Computed values

[GGA-PBE] TaVN2 [P-6m2]: atomic volume = 9.9 Å3/atom
[LAK] PdTe2 [P-3m1]: atomic volume = 27.7 Å3/atom; vs measured: volume = 23.90 Å³/atom (113 K, diffraction)
[MACE-MPA-0+D3(BJ) (machine-learned potential)] LiNbO3 [Pna21], -1.2% biaxial strain in the (001) plane: atomic volume = 10.6 Å3/atom; vs measured: unstrained LiNbO3 (R3c): volume = 10.62 Å³/atom (293 K, diffraction)
[GGA-PBE] CuAu-ordered Al0.5Ga0.5N: atomic volume = 11.2 Å3/atom